First-principles data

compound  space group  case  functional  remark  result  measured
CsYbCoS3  Cmcm  neutral S vacancy (next to 2 Co), 36-atom cell, from the pure elements  PBEsol  -  formation energy E_f 2.22 eV  -
(0001)-oriented Fe₄CoAl₂ surface  #166  17.3 Å film  EAM (force field)  -  surface formation energy 1.95 J m⁻²  -
AuTe2Cl  P1  -  rVV10  -  mean atomic volume 29.4 A^3/atom  AuTe2Cl (Cmcm): volume 26.16 Å³/atom (diffraction)
SrCaCoMoO₆  #82  -  LDA  doubtful: it includes the strain energy of another functional's geometry  formation energy from the elements -2.56 eV/atom  -
TiFe3Al2  P4/mmm  -  HSE06  -  N(E) within ~0.4 eV of EF 0.216 states/eV per atom; spin polarisation in the vicinity of the Fermi level -27.96 %; largest local magnetic moment (spin contribution) 2.408 μB  -
(101̄0)-oriented FeCoSi surface  #189  15.2 Å film  PBEsol  -  net magnetization 0.94 μB/atom  -
(100)-oriented BaMnPF surface  #129  5.9 Å film  r2SCAN+rVV10  -  N(E) within ~0.2 eV of EF 0.245 states/eV per atom; spin polarisation in the vicinity of the Fermi level 51.35 %; largest local magnetic moment (spin contribution) 3.110 μB  -
(110)-oriented HfWO₄ surface  #109  9.6 Å film  r2SCAN+rVV10  doubtful: the gap is so narrow that the bands may be crossed or inverted  calculated minimum direct energy gap 0.098 eV  -
Ge₇Si₂C₃  #8  V_Ge× (site 1 of 7), 36-atom cell  r2SCAN  -  average nearest-neighbor outward relaxation at the defect site -0.277 angstrom; maximum host-atom displacement Δr_max 0.414 angstrom  -
Pt₆Cu₃NiAl₆  #107  -  SOGGA11  -  calculated energy gap 0.00 eV  -
NiAg₇  #225  Mg_Ag (next to 12 Ag), 1 in 28  HSE06  doubtful: it includes the strain energy of another functional's geometry  substitution energy -0.65 eV  -
Rb₂NaIrBr₆  #164  -  r2SCAN+SOC  doubtful  directionally averaged hole effective mass (harmonic mean) 8.281 m0  -